DFT results

Compound  Space group  System  measured  Method  Remark  Result
W$_2$PtNi  Pmmm  -  -  EAM (force field)  without LO-TO splitting  highest zone-center phonon frequency 213 cm⁻¹
Ga$_2$Al$_5$BN$_8$  P3m1  -  -  MACE-MPA-0 (machine-learned potential)  -  volume 10.4 Å³ per atom
PbGeO$_2$  Cm  -  -  rev-vdW-DF2  -  formation energy -1.18 eV per atom
CsKY$_2$Cd$_2$N$_4$  I$\bar{4}$2m  -1.6% biaxial strain in the (001) plane  -  PET-MAD-S 1.6 (machine-learned potential)  -  volume 23.3 Å³ per atom
ZrNb$_3$O$_8$  Cm  -  -  DFT-PBE  -  density 4.862 g/cm³; mean distance to the nearest neighbour 1.961 Å; lattice constant a 12.66 Å; lattice constant b 4.024 Å; lattice constant c 6.954 Å; β of the conventional cell 106.2 °
hexagonal CrSi$_2$  -  -0.75% biaxial strain in the (0001) plane  unstrained CrSi2 (C40 hexagonal, P6222): band gap = 0.35 eV (indirect)  DFT-HSE06  -  theoretical band gap 1.42 eV
Ruddlesden-Popper Sr2TiO4  I4/mmm  -  -  rigid-ion Morse (force field)  -  elastic constant C44 48.46 GPa
Ca3PBi  Pmm2  -  -  r²SCAN+D3(BJ)  -  theoretical smallest direct gap 0.297 eV
MgCoPtO$_4$  Imma  -  -  PBE+U  -  lattice constant a 5.989 Å; lattice constant b 6.159 Å; lattice constant c 8.618 Å
wurtzite ZnSe  -  -  volume = 22.39 Å³/atom (diffraction)  PET-OMAD-S+D3(BJ) (machine-learned potential)  -  volume 21.7 Å³ per atom
normal spinel MgGa$_2$O$_4$  -  -3% biaxial strain in the (001) plane  -  DFT-PBEsol  -  theoretical band gap 3.30 eV
YCI  -  sheet  -  DFT-PBEsol  -  density of states within about 0.2 eV of the Fermi level 0.278 states/eV per atom
WTaAg$_2$  Imm2  at 3 GPa  -  DFT-r2SCAN  -  density of states within about 0.2 eV of the Fermi level 0.787 states/eV per atom; mean Fermi velocity 3.103 10⁵ m/s
K2NiF4-type Ba$_2$RuO$_4$  I4/mmm  +2% uniaxial strain along [100]  -  MACE-MPA-0 (machine-learned potential)  -  energy relative to the unstrained cell 1.743 meV/atom; uniaxial stress, positive in tension 1.742 GPa
ZrTi$_6$PtSi$_8$  Pm  +1.5% uniaxial strain along [001]  -  DFT-r2SCAN  -  longest distance from Si to its first shell of neighbours 3.290 Å; mean transverse strain -0.429 %
YbAu$_2$In  Fm$\bar{3}$m  -  -  DFT-PBEsol  -  density 14.23 g/cm³
Ge$_3$Si$_3$N$_8$  P$\bar{6}$  -  -  mBJ  -  theoretical smallest direct gap 4.148 eV
InAlN$_2$  R$\bar{3}$m  on the lattice of ScAlN2  -  DFT-PBEsol  -  mean distance to the nearest neighbour 2.094 Å; mean distance from the In site to its 6 nearest neighbours 2.236 Å
Li$_6$MgF$_8$  Fm$\bar{3}$m  +2% biaxial strain in the (110) plane  -  HSE06@PBE  -  theoretical band gap 10.46 eV
Ge$_3$Si  P$\bar{6}$m2  -2% uniaxial strain along [0001]  -  DFT-HSE06  doubtful: the step to a band edge, which was taken from another method's bands, may not hold here  theoretical smallest direct gap 0.700 eV
TiSi  Cmmm  +3% biaxial strain in the (001) plane  -  DFT-PBE  -  longest distance from Ti to its first shell of neighbours 2.874 Å; strain normal to the (001) plane -2.397 %
HfTiSe$_4$  -  freestanding sheet, +4% uniaxial strain along a shortest lattice vector  -  DFT-PBE  -  energy relative to the unstrained cell 10.10 meV/atom; uniaxial stress, positive in tension 2.208 N/m
TaSi2C3  P3m1  -1.6% biaxial strain in the (0001) plane  -  DFT-r2SCAN  -  strain normal to the (0001) plane 0.750 %
RuCoNi2Si8  R3m  at 6 GPa  -  DFT-PBEsol  -  change in volume -3.138 %
TiTa$_2$Nb$_2$Ru$_5$  P4/mmm  at 7.5 GPa  -  DFT (LDA)  -  density of states within about 0.2 eV of the Fermi level 0.894 states/eV per atom
Li2AgAl3O6  C2/m  -  -  DFT-PBE  -  lattice constant a 10.66 Å; lattice constant b 2.874 Å; lattice constant c 8.523 Å; density 4.360 g/cm³; mean distance to the nearest neighbour 2.002 Å; β of the conventional cell 119.3 °
TaTiSi$_2$  Cmmm  -  -  DFT (LDA)  -  density of states within about 0.2 eV of the Fermi level 0.514 states/eV per atom; shear modulus (Hill average) 75.76 GPa; Young's modulus (Hill average) 197.9 GPa
HfZrO$_4$  Pc  -  -  PET-OMAD-S (machine-learned potential)  -  volume 11.1 Å³ per atom
HfGeSi$_4$N$_8$  F$\bar{4}$3m  -  -  DFT-PBEsol  -  elastic constant C44 192.9 GPa; Poisson's ratio (Hill average) 0.271; longitudinal speed of sound in a polycrystal 8.697 km/s; transverse speed of sound in a polycrystal 4.873 km/s; elastic Debye temperature 765.7 K
AlNbO$_4$  P$\bar{4}$m2  -  -  DFT-PBEsol  -  theoretical band gap 2.25 eV
Pb2InNbO6  Pmm2  on the lattice of Pb2InVO6  -  DFT-HSE06  -  theoretical smallest direct gap 3.436 eV
TaNbO$_5$  Pm  -  -  DFT-PBEsol  doubtful  mean electron effective mass 0.54 electron masses